First-principles data

[SOGGA11] Rb2InBr5 in P4/mmm (remark: doubtful): direction-averaged hole mass m_h (harmonic mean) = 2.482 m₀
[AM05] Sc4TeSe5 in C2: direction-averaged hole mass m_h (harmonic mean) = 0.351 m₀, mixing enthalpy with respect to R-3c Sc2Se3 and R-3c Sc2Te3 = 14.10 meV/atom
[AK13] calcium silver selenide CaAg2Se2 in P-3m1: direction-averaged hole mass m_h (harmonic mean) = 0.792 m₀
[MS2] Rb2TeF4Br2 in I4/mmm: direction-averaged hole mass m_h (harmonic mean) = 0.737 m₀
[r²SCAN+D3(BJ)-ATM] Zn7Se2S4Te in Cm: direction-averaged hole mass m_h (harmonic mean) = 0.394 m₀, mixing enthalpy with respect to Imm2 Zn7Se6Te and Imm2 Zn7S6Te = 5.059 meV/atom
[PBEsol+D3(BJ)] Rb2Ca2SbBi in P4mm (remark: doubtful): direction-averaged hole mass m_h (harmonic mean) = 2.989 m₀
[DFT-LDA] lithium lead fluoride LiPbF3 in R3m: direction-averaged hole mass m_h (harmonic mean) = 1.154 m₀
[HSE] Ba3PtO4 in I4/mmm (remark: doubtful): direction-averaged hole mass m_h (harmonic mean) = 2.603 m₀
[r²SCAN+D3(BJ)] CsBrF2 in P6_3/mmc: direction-averaged hole mass m_h (harmonic mean) = 3.452 m₀
[GGA-PBEsol] LiScPtSi in F-43m: direction-averaged hole mass m_h (harmonic mean) = 0.368 m₀, G_VRH = 69.89 GPa, VRH-averaged elastic modulus E = 178.8 GPa, elastic tensor component C11 = 191.5 GPa, elastic tensor component C12 = 106.5 GPa
[r²SCAN] Al6NP4As in P3m1: direction-averaged hole mass m_h (harmonic mean) = 0.376 m₀
[GGA-PBEsol] zinc phosphide ZnP2 in Pna2_1: direction-averaged hole mass m_h (harmonic mean) = 0.385 m₀, G_VRH = 44.85 GPa, VRH-averaged elastic modulus E = 112.8 GPa, ω_max(Γ) of the simulation cell = 468.4 cm⁻¹, Hill-averaged Poisson ratio = 0.258, longitudinal wave velocity of the polycrystalline aggregate = 6.140 km s⁻¹ [measured: ZnP2 (P21/c): hole mass = 4.27 m_e (along a, exciton reflectivity and transmission spectra); ZnP2 (P43212): shear modulus = 39.3 GPa (by ultrasound, on a single crystal)]
[GGA-PBEsol] Al4P3N in P-43m: direction-averaged hole mass m_h (harmonic mean) = 0.401 m₀, G_VRH = 54.60 GPa, VRH-averaged elastic modulus E = 139.4 GPa, ω_max(Γ) of the simulation cell = 515.8 cm⁻¹, mixing enthalpy with respect to F-43m AlP and F-43m AlN = 169.3 meV/atom, Hill-averaged Poisson ratio = 0.277
[rVV10] Cu2SbAsS8 in C2: direction-averaged hole mass m_h (harmonic mean) = 1.212 m₀, G_VRH = 7.14 GPa, VRH-averaged elastic modulus E = 19.23 GPa, Hill-averaged Poisson ratio = 0.346
[LDA (VWN)] calcium tin selenide Ca3SnSe4 in Cmmm: direction-averaged hole mass m_h (harmonic mean) = 0.709 m₀
[EV93] Zn3Al2S5Se in R3: direction-averaged hole mass m_h (harmonic mean) = 1.353 m₀